DFT results

When TaWReS6 (Cm) is calculated with vdW-DF2, the atomic volume is 20.3 Å³/atom.
When monoclinic BaCaPdAg (C2, no. 5) is calculated with DFT-r2SCAN, the atomic volume is 29.1 Å³/atom.
We ran DFT-PBEsol on hexagonal Ba₂AgAuAs₂ (P6̄m2, no. 187) and found that its atomic volume is 26.6 Å³/atom.
When monoclinic Zr₂CoRuSi₂ (C2/m, no. 12) is calculated with DFT-r2SCAN, the atomic volume is 15.4 Å³/atom.
We ran SOGGA11 on tetragonal Hf₂Au₂In (P4₂/mnm, no. 136) and found that its atomic volume is 20.3 Å³/atom.
We ran DFT-PBEsol on monoclinic MgPd₇Sb₂As₂ (C2/m, no. 12) (remark: doubtful: it relaxed to a cell whose proportions differ from the given one's by over 8%) and found that its atomic volume is 18.6 Å³/atom.
We ran DFT-PBEsol on orthorhombic Zr₃Pt₄Si₄ (Immm, no. 71) and found that its atomic volume is 16.0 Å³/atom.
When monoclinic Mg₂ZnCd₃SeSTe₄ (Cm, no. 8) is calculated with MACE-MPA-0 (machine-learned potential), the atomic volume is 31.8 Å³/atom.
We ran PET-OMat-S (machine-learned potential) on trigonal Pd₂Ag₇ (P3̄1m, no. 162) and found that its atomic volume is 17.1 Å³/atom.
We ran DFT-PBEsol on trigonal ordered Na₀.₅Li₀.₅NbSe₂ (P3̄m1, no. 164) and found that its atomic volume is 18.8 Å³/atom.
We ran PET-MAD-S 1.6+D3(BJ) (machine-learned potential) on AgBSe2 (P-1) and found that its atomic volume is 24.1 Å³/atom.
When Be2Zn3SSe4 (I-4m2) is calculated with DFT-HSE06, the atomic volume is 20.0 Å³/atom.
Experiment gives Ba2ZnBi2 (Ibam) a volume of 36.96 Å³/atom (200 K, diffraction). We ran PET-OMat-S (machine-learned potential) on orthorhombic Ba₂ZnBi₂ (Cmc2₁, no. 36) and found that its atomic volume is 39.6 Å³/atom.
When Mg2SeTe (R-3m) is calculated with DFT-PBEsol, the atomic volume is 23.0 Å³/atom.
When monoclinic GaAl₂P₂Sb (Cm, no. 8) is calculated with r2SCAN+SOC, the atomic volume is 23.1 Å³/atom.
When SrMgO2 (P3121) is calculated with WC, the atomic volume is 15.4 Å³/atom.
We ran SG4 on orthorhombic ordered Sr₂Al₁.₅Ga₁.₅ (Amm2, no. 38) and found that its atomic volume is 28.3 Å³/atom.
When trigonal Co₃PdNi₂ (P3m1, no. 156) is calculated with MACE-MPA-0 (machine-learned potential), the atomic volume is 11.8 Å³/atom.
Experimentally, ZrSe3 (P21/m) has a volume of 23.89 Å³/atom (diffraction). We ran HSE06+D3 on monoclinic ZrSe₃ (zirconium triselenide) (P2₁/m, no. 11) and found that its atomic volume is 24.2 Å³/atom.
When Cu3Al5 (C2/m) is calculated with DFT-PBEsol, the atomic volume is 14.0 Å³/atom.
We ran rigid-ion Morse (force field) on orthorhombic Ca₂ZnO₃ (Cmc2₁, no. 36) and found that its atomic volume is 14.8 Å³/atom.
When BaSrTl4S4 (P2/m) is calculated with r2SCAN+rVV10, the atomic volume is 29.9 Å³/atom.
When monoclinic Co₂NiPt₃Si₆ (Pm, no. 6) is calculated with BEEF-vdW, the atomic volume is 13.2 Å³/atom.
When Zr3Ti2Pt (Cmmm) is calculated with PET-OMat-S (machine-learned potential), the atomic volume is 19.6 Å³/atom.